{"formula": "tetragonal yttrium disilicide", "case": "under biaxial strain of +2.4% in the (001) plane", "xc": "PET-OMat-S (machine-learned potential)", "V/N [Å^3/atom]": 19.3, "experimental value": "unstrained YSi2 (P6/mmm): volume 17.53 Å³/atom (diffraction)"}
{"formula": "double perovskite Sc2MnNiO6", "xc": "r2SCAN meta-GGA", "net spin moment [Bohr magnetons per atom]": 0.50}
{"formula": "Y3AlO6", "sg": "R3, #146", "case": "at a pressure of 12 GPa", "xc": "GGA-PBEsol", "volumetric strain [%]": -7.176}
{"formula": "In2AlAs3", "sg": "Imm2, #44", "xc": "r2SCAN meta-GGA", "V/N [Å^3/atom]": 26.4}
{"formula": "Mg3Al2P4", "sg": "C2/c, #15", "xc": "HSE06 hybrid DFT", "calculated bandgap [eV]": 1.94}
{"formula": "Ag2POF5", "sg": "Imm2, #44", "case": "constrained to the Ag2AsOF5 lattice", "xc": "SOGGA", "remark": "doubtful", "hole eff. mass (directional harmonic avg.) [m_e]": 6.119}
{"formula": "CoNi12Cu3", "sg": "P4/mmm", "xc": "EAM (force field)", "bulk modulus B_0 [GPa]": 171}
{"formula": "BaSrMg2In6", "sg": "C222, #21", "case": "under biaxial strain of -4.5% in the (001) plane", "xc": "GGA-PBEsol", "density of states within about 0.2 eV of the Fermi energy [states/eV per atom]": 0.347, "E(ε) − E(0) [meV per atom]": 34.48, "⟨σ_∥⟩ (tension positive) [GPa]": -4.662}
{"formula": "AgCu2PSe4", "sg": "I-42m, #121", "xc": "DFT-LDA", "V/N [Å^3/atom]": 21.3}
{"formula": "Cd2Mg3Te5", "sg": "I-4m2, #119", "xc": "SCAN+rVV10", "hole eff. mass (directional harmonic avg.) [m_e]": 0.348}
{"formula": "Ti3MoRu3Co", "sg": "P4mm, #99", "xc": "GGA-PBEsol", "net spin moment [Bohr magnetons per atom]": 0.18}
{"formula": "Ba2Sc2Sn2O", "sg": "I4/mmm", "xc": "HSE06 hybrid DFT", "calculated bandgap [eV]": 0.00}
{"formula": "PdCN2", "sg": "Cmcm, #63", "case": "constrained to the NiCN2 lattice", "xc": "HSE06 hybrid DFT", "remark": "doubtful: a missing or small moment may come from starting with too little spin, or none", "calculated bandgap [eV]": 0.00}
{"formula": "In2GaAlSb4", "sg": "Amm2", "case": "+0.5% biaxial strain in the (001) plane", "xc": "GGA-PBEsol", "calculated bandgap [eV]": 0.00}
{"formula": "Cd5OTe4", "sg": "I-4m2, #119", "xc": "PET-OMat-S (machine-learned potential)", "V/N [Å^3/atom]": 31.2}
{"formula": "Hf2Zr2C3O", "sg": "R-3m, #166", "xc": "MACE-MPA-0 (machine-learned potential)", "Voigt–Reuss–Hill shear modulus [GPa]": 145.3, "Hill-averaged Young's modulus [GPa]": 367.3, "C11 [GPa]": 479.6, "C12 [GPa]": 164.3, "C13 [GPa]": 157.1, "C33 [GPa]": 417.4}